Computed values

| Crystal | Symmetry | System | expt. | Method | Remark | Result |
|---|---|---|---|---|---|---|
| K2Au2GeSe4 | Fddd | - | - | PBE | doubtful | hole conductivity effective mass (directional harmonic mean) 0.903 m_0 |
| Zn2NI | - | sheet | - | WC | doubtful | VBM depth below vacuum 4.7 eV |
| TlGaAs2 | P4/mmm | - | - | PET-OMat-S (machine-learned potential) | - | mean atomic volume 23 Å³ per atom |
| NbVC | P3m1 | - | - | PBE | - | formation energy from the elements -0.5 eV per atom |
| BiSbSe2Te | R3m | - | - | LDA | - | formation energy from the elements -0.2 eV per atom |
| ordered Sc0.5In0.5N | C2/m | +0.5% (001) biaxial strain | - | LDA | - | conduction-band effective mass 0.44 m_0 |
| NbTe2 | - | 2D sheet, in-plane εxx = εyy = -1.2% | - | PBE | - | work function 5.0 eV |
| Fe3Sb | Pm-3m | - | - | PBE | - | magnetization M 1.9 μB per atom |
| TaNO | C2/m | - | volume = 13.51 Å³/atom (diffraction) | MACE-MPA-0 (machine-learned potential) | - | mean atomic volume 14 Å³ per atom |
| TiSe | P63/mmc | - | TiSe (phase not stated): formation enthalpy = -222 kJ/mol (298.15 K, provisional value, uncertainty 42 kJ/mol, phase homogeneity range uncertain, calorimetry) | LDA | - | formation energy from the elements -1.3 eV per atom |
| ordered Hg0.5Zn0.5S0.875Se0.125 | P3m1 | - | - | PET-OMat-S (machine-learned potential) | - | mean atomic volume 24 Å³ per atom |
| Cd3CTe | Pmmm | - | - | MACE-MPA-0 (machine-learned potential) | doubtful: it relaxed to a cell whose proportions differ from the given one's by over 8% | mean atomic volume 23 Å³ per atom |
| VNbC2 | P-6m2 | - | - | PBEsol | - | θD from the mean sound velocity 708.4 K |
| fluorite TiO2 | Fm-3m | - | TiO2 (phase not stated): shear modulus = 112 GPa, Young's modulus = 276 GPa | PBE | - | Voigt–Reuss–Hill shear modulus 82.27 GPa; VRH-averaged elastic modulus E 222.2 GPa; elastic tensor component C11 590.4 GPa; elastic tensor component C44 28.65 GPa |
| KScNb2O6 | P4/mmm | - | - | PBE | - | density of states N(E) averaged over approximately EF ± 0.2 eV 0.537 states/eV per atom |
| InB2P3 | Fmm2 | - | - | r²SCAN+rVV10 | - | mean atomic volume 19 Å³ per atom |
| ordered ZnS0.2Se0.6Te0.2 | Imm2 | +3% (001) biaxial strain | - | LDA | - | conduction-band effective mass 0.09 m_0 |
| GeGa3SbSe7 | P3m1 | - | - | rev-vdW-DF2 | - | density of states N(E) averaged over approximately EF ± 0.4 eV 0.186 states/eV per atom |
| ordered Ga0.5Al0.5P0.75As0.25 | Amm2 | - | - | r2SCAN | doubtful: it includes the strain energy of another functional's geometry | formation energy from the elements -0.6 eV per atom |
| Hf3NbN4 | Cmmm | - | - | PET-OMAD-S (machine-learned potential) | - | wavenumber of the lowest-lying optical phonon at the Brillouin zone centre (negative if imaginary) 29.90 cm-1 |
| antifluorite Na2S | Fm-3m | - | - | GW (G0W0@LDA) | - | calculated minimum direct band gap 4.163 eV |
| ZrNb2N3 | Immm | -1% biaxial strain in the (001) plane | - | PBEsol | - | mean atomic volume 11 Å³ per atom |
| beta-Si3N4 | P63/m | started as P63/m | shear modulus = 122 GPa (β), Young's modulus = 310 GPa (ceramic, hot-pressed, >95% Si3N4), C11 = 438 GPa (β, ceramic, single-crystal constants from X-ray elastic constants via Kröner model, gas-pressure sintered, X-ray diffraction sin²ψ), C12 = 195 GPa (single crystal, Brillouin scattering), C13 = 127 GPa (single crystal, Brillouin scattering), C33 = 600 GPa (β, whiskers) | PET-OMat-S (machine-learned potential) | - | Voigt–Reuss–Hill shear modulus 117.8 GPa; VRH-averaged elastic modulus E 302.0 GPa; elastic tensor component C11 399.9 GPa; elastic tensor component C12 174.9 GPa; elastic tensor component C13 106.3 GPa; elastic tensor component C33 507.1 GPa |
| MgGeN2 | R3m | under an applied pressure of 10 GPa | - | PET-OMAD-S (machine-learned potential) | without LO-TO splitting | top zone-centre optical mode 857 cm-1 |